compound & space group & system & method & result & experiment \\
\hline
NbLuSe₄ & P6̄m2 & - & optB88-vdW & average DOS within approximately ±0.2 eV of the Fermi level 1.167 states/eV per atom & - \\
hexagonal tungsten mononitride & P6̄m2 & - & PET-OMAD-S (machine-learned potential) & lowest ω_opt(Γ) (< 0 if imaginary) 465.4 1/cm & - \\
Ga₅InN₆ & Cm & - & PBEsol & cell parameter a 11.96 angstrom; unit-cell parameter b 3.233 angstrom; cell parameter along the c axis 7.720 angstrom; volumetric mass density 6.316 g/cm3; mean nearest-neighbour distance 1.957 angstrom; β (conventional cell) 105.3 deg & - \\
BST50 & Fm3̄m & -1% uniaxial strain along [110] & rigid-ion Morse (force field) & E_strained − E_unstrained 0.966 meV per atom; σ_uniaxial (tensile > 0) -2.501 GPa & - \\
CuPt-type AlInP₂ & - & - & PBEsol & energy measured from that of the P3m1 ordering with an unlike-pair fraction of 17% -3.772 meV per atom & - \\
moissanite-6H (silicon carbide) & - & +1.6% biaxial strain in the (0001) plane & GFN1-xTB (tight binding) & harmonic mean of the directional hole effective masses 0.737 mₑ; E_strained − E_unstrained 8.622 meV per atom; half-trace of the in-plane stress tensor (compression negative) 7.446 GPa & unstrained SiC (6H, P63mc): hole mass 1 m_e (single overall value) \\
GaCe₂Sb₄As & I4mm & - & r2SCAN & mean atomic volume 25 Å³/atom & - \\
Al₂GaAs₃ & P3m1 & - & GFN1-xTB (tight binding) & bulk modulus B0 63 GPa & - \\
cadmoselite (cadmium selenide) & - & +1.2% biaxial strain in the (0001) plane & HSE06 & computed band-gap energy 1.1 eV & unstrained CdSe (P63mc): band gap 1.7 eV (bulk) \\
GaPtMn & P6₃/mmc & - & LDA & net spin moment 1.1 Bohr magnetons per atom & saturation moment per atom 0.8767 μB (Ni2In type, powder, 4 K, VSM magnetometry) \\
SrNa₄Se₂F₂ & P4/mmm & - & HSE06@PBE & computed direct gap Eg,dir 2.441 eV & - \\
Ag₃Ni & P4/mmm & -1% uniaxial strain along [110] & LAK & average electron speed at the Fermi level 6.083 10⁵ m/s & - \\